Computed values

According to HSE06, the neutral S vacancy (site 3 of 3) in orthorhombic S5 Se1 Zn6 (space group C222) (supercell size: 24 atoms) has a computed maximum gap around the Fermi energy of 2.522 eV and a computed gap between the highest occupied and lowest unoccupied levels of 2.522 eV.

According to vdW-DF-C09, Mg-site Bi in orthorhombic MgGeN₂ (space group Pna2₁) (25% Bi substitution) has a computed maximum gap around the Fermi energy of 0.994 eV and a computed gap between the highest occupied and lowest unoccupied levels of 0.000 eV. When MgGeN2 (Pna21) is measured, the band gap is 4.28 eV (film, optical transmittance).

According to HSE06, HfSnGe2O8 (space group Pm) has a computed maximum gap around the Fermi energy of 3.430 eV and a computed gap between the highest occupied and lowest unoccupied levels of 3.430 eV.

At the r²SCAN level, a neutral Se antisite on the S site (site 4 of 5) in monoclinic Cd1 S5 Se1 Zn5 (space group Cm) (supercell size: 36 atoms) shows a computed maximum gap around the Fermi energy of 1.958 eV and a computed gap between the highest occupied and lowest unoccupied levels of 1.958 eV.

At the HSE06 level, a neutral N vacancy (2-fold site) in BaN3Cl (space group P21/m) (30-atom cell) shows a computed maximum gap around the Fermi energy of 3.737 eV, a computed gap between the highest occupied and lowest unoccupied levels of 1.686 eV and a net spin magnetic moment per cell of 1 μB.

At the HSE06 level, Sb substituting for Te (3-fold site) in AgTe3I (space group Pmna) (1 in 24) shows a computed maximum gap around the Fermi energy of 1.319 eV and a computed gap between the highest occupied and lowest unoccupied levels of 0.000 eV.

At the r²SCAN0 level, a neutral W antisite on the Mn site in double perovskite Ca₂MnWO₆ (supercell size: 40 atoms) (remark: not the ground state) shows a computed maximum gap around the Fermi energy of 0.990 eV, a computed gap between the highest occupied and lowest unoccupied levels of 0.000 eV, a net spin magnetic moment per cell of 17 μB and a largest atomic spin magnetic moment of 4.402 μB.

According to HISS, Mo-site W in Chevrel-phase Mo₃Se₄ (1/12 substitution) (remark: doubtful: the cell isn't fully relaxed) has a computed maximum gap around the Fermi energy of 1.347 eV and a computed gap between the highest occupied and lowest unoccupied levels of 0.268 eV. In experiments on undoped Mo3Se4 (Chevrel phase, R-3), the band gap is 0 eV (a metal, no gap).

At the HSE06 level, orthorhombic Al4 Ba1 O8 Sr1 (space group Imm2) shows a computed maximum gap around the Fermi energy of 6.143 eV and a computed gap between the highest occupied and lowest unoccupied levels of 6.143 eV.

At the HSE06+D3(BJ) level, Te-site I in tetragonal O1 Te1 Zr1 (space group P4/nmm) (1/8 substitution) (remark: doubtful) shows a computed maximum gap around the Fermi energy of 1.315 eV, a net spin magnetic moment per cell of 0.000 μB and a largest atomic spin magnetic moment of 0.000 μB.

At the HSE06 level, the neutral Cd vacancy (site 2 of 4) in monoclinic Cd1 O2 Zn1 (space group Cm) (supercell size: 32 atoms) shows a computed maximum gap around the Fermi energy of 0.754 eV, a computed gap between the highest occupied and lowest unoccupied levels of 0.169 eV, a net spin magnetic moment per cell of 2 μB and a largest atomic spin magnetic moment of 0.542 μB.

According to v2-sregTM, O-site H in rh-In₂O₃ (1/24 substitution) has a computed maximum gap around the Fermi energy of 1.794 eV and a computed gap between the highest occupied and lowest unoccupied levels of 0.000 eV. In experiments on undoped In2O3 (corundum (α), R-3c), the optical gap is 3.7 eV.

At the HISS level, Nd substituting for La in BaLa2O4 (space group Fd-3m) (1 in 8) (remark: doubtful) shows a computed maximum gap around the Fermi energy of 5.245 eV.

At the r²SCAN level, Cu-site Mn in tetragonal Cu1 In1 Si1 Te4 (space group I4̄) (1/5 substitution) (remark: doubtful: the moment doesn't fit the electron count, so bands are partly filled on this k-mesh) shows a computed maximum gap around the Fermi energy of 1.143 eV and a computed gap between the highest occupied and lowest unoccupied levels of 0.000 eV.

According to HSE06@PBE, trigonal Hf1 S1 Se1 (space group P3m1) has a computed maximum gap around the Fermi energy of 1.090 eV and a computed gap between the highest occupied and lowest unoccupied levels of 1.090 eV.

At the PBE0 level, Ni-site Pt (site 2 of 3) in rhombohedral Ba6 Ni5 O15 (space group R32) (1/5 substitution) shows a computed maximum gap around the Fermi energy of 2.957 eV, a computed gap between the highest occupied and lowest unoccupied levels of 2.957 eV, a net spin magnetic moment per cell of 2 μB and a largest atomic spin magnetic moment of 1.699 μB.